{"compound": "W2MoCo3", "space_group": "Pmm2", "system": "+1.2% biaxial strain in the (010) plane", "method": "PBEsol", "density of states N(E) averaged over approximately E_F ± 0.2 eV [states/eV per atom]": 1.149, "strain energy [meV/atom]": 2.712, "average of the two in-plane principal stresses (tension taken as positive) [GPa]": 2.813}
{"compound": "NbSnPtTe₆", "space_group": "R3", "method": "HSE06", "density of states N(E) averaged over approximately E_F ± 0.2 eV [states/eV per atom]": 0.372}
{"compound": "Ag₄Sn₂BiSb", "space_group": "F222", "method": "HSE12s", "density of states N(E) averaged over approximately E_F ± 0.2 eV [states/eV per atom]": 0.409}
{"compound": "Mn₂Rh₃Sb", "space_group": "P-3m1", "method": "PBEsol+SOC", "density of states N(E) averaged over approximately E_F ± 0.2 eV [states/eV per atom]": 0.600, "largest on-site spin moment [μ_B]": 3.748, "largest magnitude of the atomic orbital moment μ_L [μ_B]": 0.020}
{"compound": "Ta₃Ru", "space_group": "P4/mmm", "system": "(001) plane strained biaxially by +1.5%, remaining dimensions unchanged", "method": "PBEsol", "density of states N(E) averaged over approximately E_F ± 0.2 eV [states/eV per atom]": 0.453, "average Fermi velocity [10⁵ m/s]": 5.359, "strain energy [meV/atom]": 12.64, "average of the two in-plane principal stresses (tension taken as positive) [GPa]": 8.017}
{"compound": "Sr₂Ga₂Bi", "space_group": "Cmmm", "system": "+1% isotropic strain within the (001) plane", "method": "r²SCAN", "density of states N(E) averaged over approximately E_F ± 0.2 eV [states/eV per atom]": 0.508, "strain energy [meV/atom]": 1.459, "average of the two in-plane principal stresses (tension taken as positive) [GPa]": 0.799}
{"compound": "LaLi₃Al₂", "space_group": "P6/mmm", "system": "uniaxially strained by -0.5% along [11-20]", "method": "SOGGA", "remark": "doubtful: the cells may differ in a second way, such as a distortion that only some of them made, so their differences needn't come from the stated change", "density of states N(E) averaged over approximately E_F ± 0.2 eV [states/eV per atom]": 0.725}
{"compound": "silicon carbide", "space_group": "P-4m2", "system": "-0.5% isotropic strain within the (001) plane", "method": "LDA", "density of states N(E) averaged over approximately E_F ± 0.2 eV [states/eV per atom]": 0.247, "strain energy [meV/atom]": 0.522, "average of the two in-plane principal stresses (tension taken as positive) [GPa]": -1.305}
{"compound": "BaCuSO", "space_group": "Pmmm", "system": "+1.5% strain along [001], no Poisson relaxation", "method": "HSE06", "density of states N(E) averaged over approximately E_F ± 0.2 eV [states/eV per atom]": 0.218, "average Fermi velocity [10⁵ m/s]": 6.843, "strain energy [meV/atom]": 1.332, "stress along the uniaxial loading direction (positive for tension) [GPa]": 1.386}
{"compound": "LaV₂Si₂C", "space_group": "P4/mmm", "system": "sheared by +2.4% between the [100] and [001] axes", "method": "vdW-DF3-opt1", "density of states N(E) averaged over approximately E_F ± 0.2 eV [states/eV per atom]": 0.613, "strain energy [meV/atom]": 3.084, "shear stress [GPa]": 2.692}
{"compound": "Y₂Ni₄AlSi₃", "space_group": "P-4m2", "method": "HSE06", "density of states N(E) averaged over approximately E_F ± 0.2 eV [states/eV per atom]": 0.358}
{"compound": "ScAuPb₅", "space_group": "P4/mmm", "method": "HSE06", "density of states N(E) averaged over approximately E_F ± 0.2 eV [states/eV per atom]": 0.487}
{"compound": "bismuth nickelate", "space_group": "R3m", "system": "in the unit cell of BiFeO₃", "method": "PBEsol", "density of states N(E) averaged over approximately E_F ± 0.2 eV [states/eV per atom]": 0.454, "spin polarization near the Fermi level [%]": -21.84, "largest on-site spin moment [μ_B]": 0.230, "lab value": "unstrained BiNiO3 (P-1): ordered moment = 1.76 μB (for Ni, 5 K, neutron powder diffraction)"}
{"compound": "La3SnN2", "space_group": "I4/mmm", "method": "WC", "density of states N(E) averaged over approximately E_F ± 0.2 eV [states/eV per atom]": 0.601}
{"compound": "AcFeO₆Cl", "space_group": "P312", "method": "PBEsol", "density of states N(E) averaged over approximately E_F ± 0.2 eV [states/eV per atom]": 0.381, "spin polarization near the Fermi level [%]": -98.54, "largest on-site spin moment [μ_B]": 1.606}
{"compound": "Ti₂TaCu₆", "space_group": "P6/mmm", "method": "LDA+SOC", "density of states N(E) averaged over approximately E_F ± 0.2 eV [states/eV per atom]": 0.527}
{"compound": "SnNS3", "space_group": "R-3", "system": "-2.4% uniaxial strain along [11-20]", "method": "vdW-DF-cx", "density of states N(E) averaged over approximately E_F ± 0.2 eV [states/eV per atom]": 0.235}
{"compound": "USn", "space_group": "I41/amd", "method": "LDA", "density of states N(E) averaged over approximately E_F ± 0.2 eV [states/eV per atom]": 2.402, "average Fermi velocity [10⁵ m/s]": 1.528, "spin polarization near the Fermi level [%]": 52.41, "largest on-site spin moment [μ_B]": 1.835}
{"compound": "MoRu₂", "space_group": "C2/m", "system": "uniaxially strained by +1% along [100]", "method": "r²SCAN", "density of states N(E) averaged over approximately E_F ± 0.2 eV [states/eV per atom]": 0.793, "strain energy [meV/atom]": 1.779, "stress along the uniaxial loading direction (positive for tension) [GPa]": 3.953}
{"compound": "Hf₂VS₂Se₄", "space_group": "Cm", "system": "(001) plane strained biaxially by +2%, remaining dimensions unchanged", "method": "r2SCAN+D3(BJ)", "density of states N(E) averaged over approximately E_F ± 0.2 eV [states/eV per atom]": 0.296, "spin polarization near the Fermi level [%]": 75.23, "largest on-site spin moment [μ_B]": 1.372, "strain energy [meV/atom]": 6.484, "average of the two in-plane principal stresses (tension taken as positive) [GPa]": 2.454}
{"compound": "BaTeSe₂", "space_group": "P4mm", "method": "r²SCAN", "remark": "doubtful: the k-mesh, or the interpolation on it, may be too coarse", "density of states N(E) averaged over approximately E_F ± 0.2 eV [states/eV per atom]": 0.014}
{"compound": "MnCo7", "space_group": "Fm-3m", "system": "+1% biaxial strain in the (110) plane", "method": "WC", "density of states N(E) averaged over approximately E_F ± 0.2 eV [states/eV per atom]": 1.468, "spin polarization near the Fermi level [%]": -20.95, "largest on-site spin moment [μ_B]": 2.034}
{"compound": "AgCu₅P", "space_group": "P4/mmm", "system": "-1.2% isotropic strain within the (100) plane", "method": "LDA", "density of states N(E) averaged over approximately E_F ± 0.2 eV [states/eV per atom]": 0.316}
{"compound": "CoPd", "space_group": "Pmma", "system": "+1.5% isotropic strain within the (001) plane", "method": "rMS-RPBEl", "density of states N(E) averaged over approximately E_F ± 0.2 eV [states/eV per atom]": 0.757, "average Fermi velocity [10⁵ m/s]": 3.483, "spin polarization near the Fermi level [%]": -63.71, "largest on-site spin moment [μ_B]": 2.082, "lab value": "unstrained CoPd (alloy, Fm-3m): ordered moment = 2 μB (for Co, neutron diffuse scattering)"}